First-principles data

Crystal & Space group & Case & experiment & Functional & Remark & Result \\
\hline
NdNiRu & Imma & - & - & PBEsol+DMFT at 600 K with a fixed double counting, paramagnetic & 4f levels left out; 4f moments left out & band gap of the paramagnetic state from DMFT 0.0 eV; m*/m$_{band}$ (DMFT) 1.28; DMFT-calculated electronic heat capacity coefficient per f.u. 8.1 mJ/(mol K²); instantaneous local moment from dynamical mean-field theory 1.528 Bohr magnetons; DMFT local moment m$_{loc}$ on long timescales 0.10 Bohr magnetons \\
FeAlSi & Fddd & - & - & r²SCAN+DMFT at 600 K with a fixed double counting, paramagnetic & - & band gap of the paramagnetic state from DMFT 0.0 eV; largest DMFT instantaneous on-site magnetic moment (z component) 1.65 Bohr magnetons; max. long-lived local moment m$_{z}$ (DMFT, PM phase) 0.51 Bohr magnetons \\
MnPt$_{7}$ & Fm-3m & - & - & PBEsol+DMFT at 600 K with a fixed double counting, paramagnetic & - & band gap of the paramagnetic state from DMFT 0.0 eV; largest DMFT instantaneous on-site magnetic moment (z component) 4.25 Bohr magnetons; DMFT local moment m$_{loc}$ on long timescales 4.18 Bohr magnetons \\
Ni2ScSbO6 & R3 & double counting: following, bands: r2scan, kelvin: 600 & - & r²SCAN+DMFT at 600 K with no U on the anions, paramagnetic & - & band gap of the paramagnetic state from DMFT 2.4 eV; max. long-lived local moment m$_{z}$ (DMFT, PM phase) 1.83 Bohr magnetons; largest DMFT instantaneous on-site magnetic moment (z component) 1.882 Bohr magnetons \\
GaCr5Se8 & F-43m & - & - & PBEsol+DMFT at 600 K with a fixed double counting, paramagnetic & - & band gap of the paramagnetic state from DMFT 0.5 eV; largest DMFT instantaneous on-site magnetic moment (z component) 4.54 Bohr magnetons; DMFT local moment m$_{loc}$ on long timescales 4.47 Bohr magnetons \\
FeCo3Al2 & P4/mmm & - & - & PBEsol+DMFT at 600 K with a fixed double counting, paramagnetic & - & band gap of the paramagnetic state from DMFT 0.0 eV; largest DMFT instantaneous on-site magnetic moment (z component) 2.77 Bohr magnetons; max. long-lived local moment m$_{z}$ (DMFT, PM phase) 2.50 Bohr magnetons \\
Mn$_{3}$Ni$_{5}$ & Cmmm & - & - & r²SCAN+DMFT at 600 K with a fixed double counting, paramagnetic & - & band gap of the paramagnetic state from DMFT 0.0 eV; largest DMFT instantaneous on-site magnetic moment (z component) 3.48 Bohr magnetons; max. long-lived local moment m$_{z}$ (DMFT, PM phase) 3.25 Bohr magnetons \\
MnCo$_{2}$ & P-3m1 & - & - & r²SCAN+DMFT at 600 K with a fixed double counting, paramagnetic & - & band gap of the paramagnetic state from DMFT 0.0 eV; largest DMFT instantaneous on-site magnetic moment (z component) 3.27 Bohr magnetons \\
FeNi5 & C2/m & u: 6.1, double counting: fixed, bands: pbesol, kelvin: 600 & - & PBEsol+DMFT at 600 K with U = 6.1 eV and a fixed double counting, paramagnetic & - & band gap of the paramagnetic state from DMFT 0.0 eV; max. long-lived local moment m$_{z}$ (DMFT, PM phase) 2.48 Bohr magnetons; largest DMFT instantaneous on-site magnetic moment (z component) 2.74 Bohr magnetons \\
CaMgNi4 & F-43m & - & - & PBEsol+DMFT at 600 K with a fixed double counting, paramagnetic & - & band gap of the paramagnetic state from DMFT 0.0 eV; m*/m$_{band}$ (DMFT) 1.56; DMFT-calculated electronic heat capacity coefficient per f.u. 27.4 mJ/(mol K²); largest DMFT instantaneous on-site magnetic moment (z component) 0.96 Bohr magnetons; max. long-lived local moment m$_{z}$ (DMFT, PM phase) 0.13 Bohr magnetons \\
MnP-type FeAs & Pnma & - & band gap = 0 eV (metallic, no gap) & PBEsol+DMFT at 600 K with a fixed double counting, paramagnetic & - & band gap of the paramagnetic state from DMFT 0.0 eV; m*/m$_{band}$ (DMFT) 2.00; DMFT-calculated electronic heat capacity coefficient per f.u. 16.7 mJ/(mol K²); largest DMFT instantaneous on-site magnetic moment (z component) 1.85 Bohr magnetons; DMFT local moment m$_{loc}$ on long timescales 0.71 Bohr magnetons \\
Sr2CuNiN2 & P21/c & double counting: following, bands: pbesol, kelvin: 600 & - & PBEsol+DMFT at 600 K, paramagnetic & - & band gap of the paramagnetic state from DMFT 0.0 eV; DMFT local moment m$_{loc}$ on long timescales 0.76 Bohr magnetons; instantaneous local moment from dynamical mean-field theory 1.081 Bohr magnetons \\
Ba$_{2}$LaFe$_{3}$O$_{9}$ & P4/mmm & double counting: following, kelvin: 600 & - & PBEsol+DMFT at 600 K, paramagnetic & - & band gap of the paramagnetic state from DMFT 0.0 eV; max. long-lived local moment m$_{z}$ (DMFT, PM phase) 4.28 Bohr magnetons; largest DMFT instantaneous on-site magnetic moment (z component) 4.36 Bohr magnetons \\
Ti3Ge & I-4 & - & - & r²SCAN+DMFT at 600 K with a fixed double counting, paramagnetic & - & band gap of the paramagnetic state from DMFT 0.0 eV; m*/m$_{band}$ (DMFT) 1.21; DMFT-calculated electronic heat capacity coefficient per f.u. 11.0 mJ/(mol K²); largest DMFT instantaneous on-site magnetic moment (z component) 1.63 Bohr magnetons; max. long-lived local moment m$_{z}$ (DMFT, PM phase) 0.16 Bohr magnetons \\
A15 Nb$_{3}$Ir & - & - & band gap = 0 eV (A15, a metal, no gap) & PBEsol+DMFT at 600 K with a fixed double counting, paramagnetic & - & band gap of the paramagnetic state from DMFT 0.0 eV; m*/m$_{band}$ (DMFT) 1.08; DMFT-calculated electronic heat capacity coefficient per f.u. 8.1 mJ/(mol K²); instantaneous local moment from dynamical mean-field theory 1.715 Bohr magnetons; DMFT local moment m$_{loc}$ on long timescales 0.06 Bohr magnetons \\
Ti$_{2}$CuSb$_{3}$ & P-4m2 & - & - & PBEsol+DMFT at 600 K with a fixed double counting, paramagnetic & - & band gap of the paramagnetic state from DMFT 0.0 eV; m*/m$_{band}$ (DMFT) 1.23; DMFT-calculated electronic heat capacity coefficient per f.u. 15.6 mJ/(mol K²); largest DMFT instantaneous on-site magnetic moment (z component) 1.67 Bohr magnetons; max. long-lived local moment m$_{z}$ (DMFT, PM phase) 0.26 Bohr magnetons \\